DFT results

Compound & Symmetry & Case & Theory & Remark & Energy of formation [eV per atom] & expt. \\
\hline
vacancy-ordered double perovskite Rb2SnCl6 & Fm-3m & - & OFR2 & - & -1.65 & formation enthalpy = -1529 kJ/mol, or -1.761 eV/atom (powder, 298 K, solution calorimetry) \\
IrYGe & Pnma & - & r2SCAN+SOC & - & -1.02 & - \\
La$_3$P$_2$S & P$\bar{3}$m1 & - & optB86b-vdW & doubtful: it includes the strain energy of another functional's geometry & -1.92 & - \\
double perovskite WNiCa$_2$O$_6$ & - & - & vdW-DF-cx & doubtful: it includes the strain energy of another functional's geometry & -2.55 & - \\
CdBa$_2$AsP & Ima2 & - & DFT-PBEsol & - & -0.88 & - \\
InKSbH & R3m & - & PET-OMat-S+D3(BJ) (machine-learned potential) & - & -0.25 & - \\
Al$_6$AsN$_5$ & P31m & - & PET-OMAD-S (machine-learned potential) & - & -1.16 & - \\
Ag$_3$Au$_3$Mg$_2$ & Immm & - & mBEEF & doubtful: it includes the strain energy of another functional's geometry & -0.33 & - \\
Sc$_8$P$_4$SeS$_3$ & Fmm2 & - & r2SCAN+rVV10 & doubtful: it includes the strain energy of another functional's geometry & -2.00 & - \\
InLaCa$_2$Se$_2$S$_2$ & P2/m & - & SCAN & - & -1.90 & - \\
ZnHgSe$_2$ & I$\bar{4}$2d & - & r2SCAN+SOC & doubtful: it includes the strain energy of another functional's geometry & -0.56 & - \\
Sn$_3$Se$_4$ & R$\bar{3}$m & nanosheet, 1L nanosheet & vdW-DF-cx & doubtful: it includes the strain energy of another functional's geometry & -0.39 & - \\